First-principles data

formula  symmetry  system  method  remark  result  lab value
cubic SrGeO3  -  -  DD-r²SCANH with spin-orbit coupling  -  theoretical band gap 3.0 eV  band gap 2.8 eV (cubic perovskite)
Lu3Mg2GaGe2O12(001) surface  P1, No. 1  -  r²SCAN  may be polar  surface energy 1.6 J/m2  -
Sc2In2S  R-3m, No. 166  -  r²SCAN  -  volume 23 Å³/atom  -
RaMgSi  P4/nmm, No. 129  -  r²SCAN  -  density 5.14 g/cm³; energy above competing phases -92 meV/atom; cohesive energy 2.98 eV/atom; states at Fermi level 0.09 per eV per atom  -
SrNdGaO4  P4/nmm  -  r²SCAN  -  shear modulus 70 GPa; Young's modulus 179 GPa  -
FeCr2O4  Cmcm  -  r²SCAN+U  -  energy of a vacancy of O in a face 4.29 eV  -
ordered Sr0.5Ca0.5O2  P2_1/c, No. 14  -  HSEsol  -  magnetic moment 0.0 μB/atom  -
TiTa3S6(210) surface  Pmma, No. 51  -  r²SCAN+rVV10  -  surface energy 1.3 J/m2  -
Nb2O5  P6_4, No. 172  -  r²SCAN  -  bulk modulus 28 GPa  -
VO  Pmmn, No. 59  -  r²SCAN  -  largest atomic moment 2.05 μB; magnetisation 0.00 T; lead of parallel spins over the best other order -455 meV per magnetic atom  -
BaMgSi  P4/nmm, No. 129  -  PBEsol  -  theoretical band gap 0.0 eV  -
ZrSeS  F-43m, No. 216  Ag in an interstitial position (Ag_{i})  r²SCAN+rVV10  may include the filling of a band  binding energy of one added Ag atom 0.15 eV  -
WSi2P2(10-13) surface  P6_3/mmc, No. 194  -  r²SCAN  -  surface energy 1.2 J/m2  -
La2Tm3Ru2  P-1, No. 2  -  PBEsol  4f moments left out  magnetic moment 0.0 μB/atom  -
MgNi2Ga2(11-20) surface  P-3m1, No. 164  -  r²SCAN  -  adsorption energy of whole H2 in r2SCAN -0.36 eV  -
BaLuCuS3  Cmcm, No. 63  -  r²SCAN  -  bulk modulus 62 GPa  -